Q: What does DFT-PBE give for Cr4Rh3Ge in P4/mmm?
A: The maximum magnetic moment on an individual atom is 2.28 μ_B, the volume magnetization μ_0M is 0.00 T, the spin polarization ratio at the Fermi energy (absolute value) is 0.0 % and the magnetic energy difference ΔE = E_other − E_FM (lowest-energy other order) is -229 meV per magnetic atom.

Q: What does r²SCAN+U give for monoclinic Li4CoFe2O7 in C2?
A: The maximum magnetic moment on an individual atom is 3.68 μ_B, the volume magnetization μ_0M is 0.00 T and the magnetic energy difference ΔE = E_other − E_FM (lowest-energy other order) is -251.1 meV per magnetic atom.

Task: estimate the DFT (r2SCAN) result for cubic CeNi4In in F-43m (remark: the magnetic order is undecided).
Answer: maximum magnetic moment on an individual atom 0.15 μ_B, volume magnetization μ_0M 0.05 T, spin polarization ratio at the Fermi energy (absolute value) 5 % and magnetic energy difference ΔE = E_other − E_FM (lowest-energy other order) 1 meV per magnetic atom

Task: estimate the r²SCAN+U result for tetragonal ThUCl8 in I-4 (remark: the magnetic order is undecided).
Answer: maximum magnetic moment on an individual atom 1.90 μ_B, volume magnetization μ_0M 0.09 T and magnetic energy difference ΔE = E_other − E_FM (lowest-energy other order) 0.0 meV per magnetic atom

In experiments on Ca2NiOsO6 (P21/c), the saturation moment per atom is 0.048 μB (powder, 5 K, SQUID hysteresis loop to 5 T).
Q: What does DFT (r2SCAN) give for double perovskite Ca2NiOsO6?
A: The maximum magnetic moment on an individual atom is 1.58 μ_B, the volume magnetization μ_0M is 0.00 T and the spin polarization ratio at the Fermi energy (absolute value) is 100 %.

Task: estimate the DFT (r2SCAN) result for CsMn2F5 in I422.
Answer: maximum magnetic moment on an individual atom 4.08 μ_B, volume magnetization μ_0M 0.00 T and magnetic energy difference ΔE = E_other − E_FM (lowest-energy other order) -52 meV per magnetic atom

Q: What does DFT (r2SCAN) give for Li2TlCuF6 in R-3?
A: The maximum magnetic moment on an individual atom is 1.19 μ_B, the volume magnetization μ_0M is 0.00 T and the magnetic energy difference ΔE = E_other − E_FM (lowest-energy other order) is -5.3 meV per magnetic atom.

Task: estimate the r²SCAN+U result for monoclinic FeS2O7 in C2.
Answer: maximum magnetic moment on an individual atom 3.49 μ_B, volume magnetization μ_0M 0.00 T and magnetic energy difference ΔE = E_other − E_FM (lowest-energy other order) -3 meV per magnetic atom

Q: What does DFT (r2SCAN) give for LiGd2AsS2 in Immm?
A: The maximum magnetic moment on an individual atom is 6.98 μ_B, the volume magnetization μ_0M is 0.00 T and the magnetic energy difference ΔE = E_other − E_FM (lowest-energy other order) is -7 meV per magnetic atom.

Task: estimate the r²SCAN+U result for triclinic Sr3LaCrTc3O12 in P1.
Answer: maximum magnetic moment on an individual atom 2.32 μ_B, volume magnetization μ_0M 0.00 T and magnetic energy difference ΔE = E_other − E_FM (lowest-energy other order) -239.5 meV per magnetic atom

Task: estimate the DFT (r2SCAN) result for NaCa2GdS4 in I4/mmm.
Answer: maximum magnetic moment on an individual atom 6.96 μ_B, volume magnetization μ_0M 0.00 T and magnetic energy difference ΔE = E_other − E_FM (lowest-energy other order) -3 meV per magnetic atom

Task: estimate the DFT (r2SCAN) result for monoclinic LaYNi2O6 in P21.
Answer: maximum magnetic moment on an individual atom 1.29 μ_B, volume magnetization μ_0M 0.21 T and magnetic energy difference ΔE = E_other − E_FM (lowest-energy other order) 5 meV per magnetic atom

Q: What does DFT (r2SCAN) give for tetragonal Pb2VO4 in I4/mmm (remark: the magnetic order is undecided)?
A: The maximum magnetic moment on an individual atom is 0.76 μ_B and the volume magnetization μ_0M is 0.00 T.

Task: estimate the DFT (r2SCAN) result for Mn2BeB2 in Cmmm.
Answer: maximum magnetic moment on an individual atom 2.29 μ_B and spin polarization ratio at the Fermi energy (absolute value) 0.0 %

Q: What does r²SCAN+U give for tetragonal Mg2Ni4PtO8 in I4/mmm?
A: The maximum magnetic moment on an individual atom is 1.67 μ_B, the volume magnetization μ_0M is 0.00 T and the magnetic energy difference ΔE = E_other − E_FM (lowest-energy other order) is -106 meV per magnetic atom.

Task: estimate the DFT (r2SCAN) result for monoclinic SrCaFeOsO6 in P21 (remark: the magnetic order is undecided).
Answer: maximum magnetic moment on an individual atom 3.79 μ_B and volume magnetization μ_0M 0.00 T